How well do first-principles methods describe TlBO2 (P41)?

Volume
- calculated, r2SCAN+rVV10: 15.37 Å³/atom
- calculated, r2SCAN meta-GGA: 16.15 Å³/atom
- lab: 15.91 Å³/atom (diffraction)